DFT results

formula & symmetry & case & method & result & experiment \\
\hline
tetragonal FeNF3 & P4/mmm, No. 123 & - & r2SCAN+U & largest atomic moment 4.07 μB; magnetisation 0.00 T; lead of parallel spins over the best other order -153 meV per magnetic atom & - \\
monoclinic Cs2AgBSe4 & C2, No. 5 & - & r2SCAN+rVV10 & formation energy -0.71 eV/atom & - \\
orthorhombic Fe2F7 & Imma, No. 74 & - & r2SCAN+U & volume 13.7 Å³/atom & - \\
Rh2AsSe3 & P21 & - & r2SCAN+rVV10 & density 8.01 g/cm³; energy above competing phases 31 meV/atom; cohesive energy 4.37 eV/atom; states at Fermi level 0.52 per eV per atom & - \\
trigonal MoNiP8 & P-31c, No. 163 & - & GGA-PBE & volume 14.9 Å³/atom & volume = 14.63 Å³/atom (diffraction) \\
cubic Ba4Fe3ZrO12 & Im-3, No. 204 & - & r²SCAN & density 6.37 g/cm³; energy above competing phases 42 meV/atom; cohesive energy 5.65 eV/atom & - \\
trigonal Hg3TiS2F6 & P-3m1, No. 164 & - & r2SCAN+rVV10 & formation energy -2.08 eV/atom & - \\
tetragonal ScNi4As2 & P42/mnm, No. 136 & - & r²SCAN & density 7.75 g/cm³; energy above competing phases -31 meV/atom; cohesive energy 4.66 eV/atom; states at Fermi level 0.62 per eV per atom & - \\
hexagonal SrP & P-62m, No. 189 & - & r²SCAN & theoretical least direct gap 1.40 eV & - \\
rhombohedral GaCrF6 & R-3, No. 148 & - & GGA-PBE & largest atomic moment 2.38 μB; magnetisation 0.35 T; lead of parallel spins over the best other order 2 meV per magnetic atom & - \\
marcasite lithium superoxide & - & compare: mixture & RPBE & volume in RPBE 10.31 Å³ per atom; formation energy in RPBE -0.790 eV per atom; largest moment on an atom in RPBE 0.26 μB & volume = 9.61 Å³/atom (diffraction) \\
monoclinic BaMo2(PO4)3 & Cc, No. 9 & - & r2SCAN+U & theoretical least direct gap 1.07 eV & - \\
AgFeSe2 & Pna21 & transition: Néel & PBE+U linear response, Monte Carlo & Néel temperature by linear response 655 K & - \\
orthorhombic CsIOCl2 & Pba2, No. 32 & - & r2SCAN+rVV10 & density 3.85 g/cm³; energy above competing phases 158 meV/atom; cohesive energy 2.56 eV/atom & - \\
tetragonal FeO (iron monoxide) & P-4m2, No. 115 & - & a test of r2SCAN+U's magnetic order (no splitting calculated) & mean altermagnetic splitting in HSE06 0.000 eV & - \\
tetragonal Tl2AgTaTe4 & I-42m, No. 121 & - & r2SCAN+rVV10 & net magnetic moment 0.00 μB/atom & - \\
BaPd4Sn2 & I4/mcm & - & GGA-PBE & formation energy -0.64 eV/atom & - \\
tetragonal Mn4Zn3Ga & P4/mmm, No. 123 & - & r²SCAN & largest atomic moment 3.65 μB; magnetisation 0.00 T; size of the spin polarisation at Fermi level 0.0 %; lead of parallel spins over the best other order -38 meV per magnetic atom & - \\
tetragonal Na2CaZrF8 & I-4, No. 82 & - & PBE0 & theoretical band gap 9.33 eV & - \\
tetragonal Ca3Lu2C7 & I4/mmm, No. 139 & - & r²SCAN & net magnetic moment 0.00 μB/atom & - \\
triclinic CaCeMoO6 & P-1, No. 2 & NM calculation & r2SCAN+U & formation energy -2.95 eV/atom & - \\
tetragonal ThMnCoGe2 & P4/nmm, No. 129 & - & r²SCAN & density 9.24 g/cm³; cohesive energy 4.90 eV/atom; states at Fermi level 0.519 per eV per atom & - \\
tetragonal ordered W0.5Mo0.5F3 & P4/mmm, No. 123 & element: W & r2SCAN+U+V (U and V by linear response) & band gap by r2SCAN+U+V 4.05 eV & - \\
orthorhombic In2AlN3 & Cmc21, No. 36 & - & an optimally tuned hybrid with spin-orbit coupling & theoretical band gap 2.18 eV & - \\
monoclinic Ti6Ni7Ge6 & Cm, No. 8 & NM calculation & GGA-PBE & volume 14.7 Å³/atom & - \\
Mn5AsTe8 & P3m1 & - & r2SCAN+rVV10 & volume 25.9 Å³/atom & - \\
hexagonal LaRhTe & P63mc, No. 186 & - & r2SCANh & formation energy -1.40 eV/atom & - \\
hexagonal CsMgCl3 (caesium magnesium chloride) & P63/mmc, No. 194 & - & r2SCAN+rVV10 & net magnetic moment 0.00 μB/atom & - \\
trigonal NiGa2S4 (nickel thiogallate) & P-3m1, No. 164 & - & GGA-PBE & volume 21.5 Å³/atom & - \\
orthorhombic Ba2YCu4O8 (Y-124) & Cmmm, No. 65 & - & r²SCAN & net magnetic moment 0.00 μB/atom & - \\
RbV(CO3)2 & R-3m & - & r2SCAN+rVV10 & formation energy -1.94 eV/atom & - \\
rhombohedral Mg3TeO6 (magnesium orthotellurate) & R-3, No. 148 & - & GGA-PBE & theoretical least direct gap 3.17 eV & - \\